Simulation summary

DFT (r2SCAN) gives tetragonal AgNbO3 [I4cm, No. 108] a theoretical band-gap energy of 2.0 eV. Experimentally, AgNbO3 (phase not stated) has a band gap of 2.9 eV.
DFT (r2SCAN) gives trigonal Cs4PdSn4 [P3, No. 143] a magnetic moment per atom of 0.0 μB per atom.
DFT (r2SCAN) predicts that TiNb2C3 [P-3m1] has a formation energy of -0.8 eV/atom.
DFT (PBE) gives tetragonal FeP [P42/mmc, No. 131] a volume of 12 Å^3/atom. Experiment gives FeP (Pna21) a volume of 11.65 Å³/atom (diffraction).
r2SCAN+rVV10 gives trigonal SrMg2As2 [P-3m1, No. 164] a density of 3.84 g cm⁻³, a formation energy with respect to competing phases of -130 meV/atom and an E_coh of 3.50 eV/atom.
DFT (r2SCAN) gives tetragonal BaPdSn2Sb [I4mm, No. 107] a density of 7.26 g cm⁻³, a formation energy with respect to competing phases of 1 meV/atom, an E_coh of 3.75 eV/atom and a density of states at the Fermi level of 0.20 per eV per atom.
DFT (PBE) gives KAg [Pm-3m] a formation energy of 0.1 eV/atom.
r2SCAN+rVV10 gives monoclinic CsRb4Cl5 [C2/m, No. 12] a magnetic moment per atom of 0.0 μB per atom.
r2SCAN+U predicts that trigonal Ni9Fe4O15 [P3, No. 143] has a density of 6.09 g cm⁻³.
DFT (r2SCAN) gives MgAgAs-type HfNiSn a magnetic moment per atom of 0.0 μB per atom.
HSE06+D3 gives CsWF6 [R-3] a formation energy of -2.8 eV/atom. In the lab, CsWF6 (phase not stated) shows a formation enthalpy of -2253 kJ/mol (single crystal).
DFT (r2SCAN) gives tetragonal Mn2Cu5Al [P4/mmm, No. 123] a density of 7.51 g cm⁻³, a formation energy with respect to competing phases of 42 meV/atom, an E_coh of 3.80 eV/atom and a density of states at the Fermi level of 0.39 per eV per atom.
DFT (r2SCAN) predicts that cubic ScMnNi4 [F-43m, No. 216] has a density of 7.30 g cm⁻³, a formation energy with respect to competing phases of -14 meV/atom, an E_coh of 4.68 eV/atom and a density of states at the Fermi level of 0.84 per eV per atom.
r2SCAN+rVV10 gives orthorhombic Ba2SbCl [Pnma, No. 62] a volume of 39 Å^3/atom.
DFT (r2SCAN) predicts that monoclinic NaCl2 [C2/m, No. 12] has a magnetic moment per atom of 0.0 μB per atom.
DFT (PBE) gives Cs5Pt4Tl [I-4] a magnetic moment per atom of 0.0 μB per atom.
r2SCAN+U gives Rb2Co4O7 [C2] a density of 4.24 g cm⁻³ and a formation energy with respect to competing phases of 80 meV/atom.
DFT (PBE) predicts that cubic perovskite CsCdF3 [Pm-3m] has a magnetic moment per atom of 0.0 μB per atom.
DFT (r2SCAN) gives tetragonal GdHg2F8 [I-42m, No. 121] a density of 7.14 g cm⁻³, an E_coh of 3.53 eV/atom and a density of states at the Fermi level of 0.63 per eV per atom.
HSEsol predicts that Cs2AlH3 [Cmcm] has a theoretical band-gap energy of 1.3 eV.
HSE06 with spin-orbit coupling gives monoclinic SrZr2SnS6 [P21/m, No. 11] a theoretical band-gap energy of 1.6 eV.
hybrid DFT (HSE06) gives elpasolite Cs2NaBiCl6 a theoretical smallest valence-to-conduction band separation at the same k-point of 4.87 eV.
HSE06+D3 predicts that CsLa2Br4Cl [P4/mbm] has a theoretical band-gap energy of 0.7 eV.
r2SCANh gives CuB4S2 [F23] a formation energy of -0.4 eV/atom.